First-principles data

With HSEsol, we obtain for AgInPBr (No. 24) (pressurized to 2 GPa) a computed energy gap of 1.3 eV.
With revTPSS, we obtain for Sn4Si3C (No. 6) a computed energy gap of 0.0 eV.
Calculations on Ga2Sb2SeTe5 (Pm) with LDA yield a computed energy gap of 0.0 eV.
Calculations on InScN2 (No. 156) with HSE06+D3(BJ) yield a computed energy gap of 2.2 eV.
With PBEsol, we obtain for LaCuNCl (R3m) a computed energy gap of 1.9 eV.
Calculations on Mn2OSe (R-3m) (at 5 GPa) with PBE yield a computed energy gap of 0.0 eV.
With r2SCAN, we obtain for Pd2Pt6GeSi7 (No. 6) a computed energy gap of 0.0 eV.
As measured, MgZn2O3 (alloy, P63mc) has a band gap of 3.99 eV (film, optical transmission). With PBEsol, we obtain for MgZn2O3 (No. 36) (Cmc21 ordered phase, 33% dissimilar pairs) a computed energy gap of 1.2 eV.
With B3PW91, we obtain for Al3SbAs2 (No. 156) ((0001) plane strained biaxially by -4.5%, remaining dimensions unchanged) a computed energy gap of 1.4 eV.
With HSEsol, we obtain for ScInGa2O6 (No. 156) a computed energy gap of 3.5 eV.
With GLLB-SC, we obtain for GeSi3 (No. 63) a computed energy gap of 0.8 eV.
Calculations on a 2D sheet of ScTeCl (+3.6% in-plane uniaxial strain perpendicular to the shortest lattice vector, other dimensions fixed) with HSE06 yield a computed energy gap of 3.0 eV.
With HSE06@PBE, we obtain for SrCaO2 (P4/mmm) a computed energy gap of 5.2 eV.
With PBE, we obtain for Ta2GaAl (No. 47) (biaxial ε∥ = -2.25%, (001) plane) a computed energy gap of 0.0 eV.
With r2SCAN, we obtain for Cd4Zn2SSe5 (No. 156) (biaxial ε∥ = -1%, (0001) plane) a computed energy gap of 1.1 eV.
With HSE06@PBE, we obtain for PbH2 (Pnma) a computed energy gap of 1.4 eV.